Computed values

compound	space group	theory	result	observed
trigonal ZnThN$_{2}$	No. 156	DFT (r2SCAN)	computed minimum vertical gap between the valence and conduction bands 2.49 eV	-
Ni2In-type CaH2	P63/mmc	hybrid DFT (HSE06)	computed minimum vertical gap between the valence and conduction bands 3.44 eV	-
monoclinic ordered GaAlSe$_{0.5}$S$_{2.5}$	No. 8	hybrid DFT (HSE06)	computed minimum vertical gap between the valence and conduction bands 2.45 eV	-
3R-molybdenum(IV) selenide	-	r²SCAN+rVV10	computed minimum vertical gap between the valence and conduction bands 1.55 eV	MoSe2 (P63/mmc): smallest direct gap = 1.54 eV (spectroscopic ellipsometry)
CsRbNa4O3	I4mm	hybrid DFT (HSE06)	computed minimum vertical gap between the valence and conduction bands 3.39 eV	-
rhombohedral Ba$_{3}$W$_{2}$O$_{9}$	No. 167	DFT (r2SCAN)	computed minimum vertical gap between the valence and conduction bands 3.98 eV	-
hexagonal LaTaO$_{2}$F$_{4}$	No. 176	DFT (r2SCAN)	computed minimum vertical gap between the valence and conduction bands 4.58 eV	-
α-hafnium nitride bromide	-	hybrid DFT (HSE06)	computed minimum vertical gap between the valence and conduction bands 3.23 eV	-
tetragonal RhAsO$_{4}$	No. 109	hybrid DFT (HSE06)	computed minimum vertical gap between the valence and conduction bands 1.81 eV	-
CaLaS2F	P4/nmm	hybrid DFT (HSE06)	computed minimum vertical gap between the valence and conduction bands 2.21 eV	-
trigonal La$_{2}$GeI$_{2}$	No. 156	hybrid DFT (HSE06)	computed minimum vertical gap between the valence and conduction bands 0.82 eV	-
α-copper(I) gallium oxide	-	hybrid DFT (HSE06)	computed minimum vertical gap between the valence and conduction bands 3.82 eV	CuGaO2 (Pna21): optical gap = 1.47 eV (at an unstated temperature, by diffuse reflectance, on a powder)
orthorhombic Ge$_{2}$ON$_{2}$	No. 36	hybrid DFT (HSE06)	computed minimum vertical gap between the valence and conduction bands 4.53 eV; ρ 4.52 g/cm³; energy relative to competing phases -17 meV atom⁻¹	-
trigonal ordered Hg$_{0.5}$Zn$_{0.5}$Se$_{0.5}$S$_{0.5}$	No. 156	r²SCAN+rVV10	computed minimum vertical gap between the valence and conduction bands 0.64 eV	-
rhombohedral indium(III) hydroxide	No. 148	DFT (r2SCAN)	computed minimum vertical gap between the valence and conduction bands 3.67 eV	In(OH)3 (cubic, Im-3): band gap = 4.99 eV (powder, UV-vis diffuse reflectance)
monoclinic Rb$_{2}$KYF$_{6}$	No. 14	DFT (r2SCAN)	computed minimum vertical gap between the valence and conduction bands 7.38 eV	-